According to GAM, Ga4Co6VMn [C2/m] (remark: doubtful) has a formation energy of -0.35 eV per atom. According to r2SCAN+D3(BJ), Sn7GeAs8Se8 [P2] (at 3 gigapascals) has a longest distance from As to its first shell of neighbours of 2.627 Å and a change in volume of -9.547 %. At the PBEsol level, VNbZrN3 [Cm] shows a formation energy of -1.31 eV per atom. According to MACE-MPA-0 (machine-learned potential), CdZn2Mg2O5 [Cm] has a volume of 13.1 Å³ per atom. According to MS2, ZrRh [Pm-3m] has a density of states within about 0.2 eV of the Fermi level of 0.951 states/eV per atom and a mean Fermi velocity of 5.513 10⁵ m/s. According to HISS, In2Cu [Fm-3m] has a lowest optical phonon at the zone centre (negative if imaginary) of 118.7 cm⁻¹. At the LDA level, CaCdPH [P63mc] shows a hole mass (harmonic mean over directions) of 0.533 m_e. At the r²SCAN level, ZnMg5O6 [P4/mmm] (at 1.5 gigapascals) shows a mean lattice thermal conductivity at 300 K of 24.46 W/(m K), a lattice thermal conductivity across the c axis at 300 K of 28.16 W/(m K), a lattice thermal conductivity along the c axis at 300 K of 17.06 W/(m K) and a mean lattice thermal conductivity at 300 K with a single isotope of each element of 25.80 W/(m K). At the LDA level, Al5C3N [P63mc] (+1% (0001) biaxial strain) shows a volume of 11.3 Å³ per atom. When unstrained Al5C3N (P63mc) is measured, the volume is 11.22 Å³/atom (diffraction). According to PET-OMat-S (machine-learned potential), MgCdSnSe3 [Cm] has a volume of 24.3 Å³ per atom. According to EAM (force field), ZrTi2Mo [P4/mmm] (remark: doubtful: it relaxed to a cell whose proportions differ from the given one's by over 8%; without LO-TO splitting) has a highest zone-center phonon frequency of 246 cm⁻¹. At the r²SCAN level, GaRuZn [Pmmm] shows a density of 7.854 g/cm³, a mean distance to the nearest neighbour of 2.522 Å, a lattice constant a of 2.820 Å, a lattice constant b of 4.125 Å, a lattice constant c of 4.292 Å and a mean distance from the Zn site to its 10 nearest neighbours of 2.782 Å. At the r²SCAN level, ZrTl2Cl4IBr [Cm] shows a mean electronic relative permittivity of 3.967 and a long-wavelength refractive index (mean over directions) of 1.992. At the HISS+SOC level, AuPd2V [P4/mmm] shows a lowest optical phonon at the zone centre (negative if imaginary) of 75.74 cm⁻¹. According to HSE06, V4WNb [F-43m] has a calculated band gap of 0.00 eV. According to HSE06, BiHgBa2Sb [P21/m] has a density of states within about 0.4 eV of the Fermi level of 0.192 states/eV per atom, a shear modulus (Hill average) of 14.18 GPa, a Young's modulus (Hill average) of 36.51 GPa, a highest zone-centre vibration of the computed cell of 112.5 cm⁻¹, a Poisson's ratio (Hill average) of 0.287 and a longitudinal speed of sound in a polycrystal of 2.642 km/s. According to PBEsol, Li4ZnCuAl2 [Cmmm] has a density of states within about 0.2 eV of the Fermi level of 0.305 states/eV per atom. At the PET-OMat-S (machine-learned potential) level, SnCaBa [P4/nmm] shows a bulk modulus of 24 GPa. At the PBEsol level, TiSiO4 [Cmmm] shows a transverse speed of sound in a polycrystal of 5.929 km/s and an elastic Debye temperature of 939.4 K. According to r²SCAN, Pt4RuFe3 [I4/mmm] (remark: not the ground state) has a formation energy of -0.25 eV per atom. According to PBEsol, Ga7As4Sb3 [R3m] has a formation energy of -0.20 eV per atom. At the MACE-MPA-0 (machine-learned potential) level, Zn2IrY3 [P4/mmm] shows a formation energy of -0.54 eV per atom. At the optB86b-vdW level, CoSF [P3m1] shows a calculated band gap of 0.84 eV. According to WC, Ir2BaAs2 [I4/mmm] has a density of states within about 0.2 eV of the Fermi level of 0.559 states/eV per atom. At the r²SCAN level, Na3InI5Cl [P1] shows a mean electronic relative permittivity of 3.704 and a long-wavelength refractive index (mean over directions) of 1.925. At the r²SCAN level, Zn2HgCdS4 [Cm] shows a hole mass (harmonic mean over directions) of 0.396 m_e. At the HSE12+SOC level, CaGaSi [Pmmm] (on the lattice of SrGaSi) shows a density of states within about 0.2 eV of the Fermi level of 0.277 states/eV per atom. According to r²SCAN, tetragonal PbTiO3 [P4mm] (+4.5% biaxial strain in the (110) plane) has a lattice constant a of 3.921 Å, a density of 7.207 g/cm³, a mean distance to the nearest neighbour of 1.999 Å, a shortest distance from Pb to its first shell of neighbours of 2.488 Å, a longest distance from Pb to its first shell of neighbours of 2.973 Å and a strain normal to the (110) plane of -1.898 %. In the lab, unstrained PbTiO3 (P4mm) shows a density of 7.9 g/cm³ (single crystal). In the lab, unstrained PbTiO3 (P4mm) shows a = 3.899, c = 4.15 Å (298 K, diffraction). According to PBEsol, BiLu2SbO8 [C2] has a longitudinal speed of sound in a polycrystal of 5.148 km/s, a transverse speed of sound in a polycrystal of 2.722 km/s and an elastic Debye temperature of 392.7 K. According to vdW-DF2, Al2InAs2Sb [Cm] has a volume of 29.6 Å³ per atom. According to SevenNet-0 (machine-learned potential), Li2GeSeTe [P21/m] has a formation energy of -0.71 eV per atom. At the HISS level, Y3Sc4N7 [R3m] shows a calculated band gap of 1.45 eV.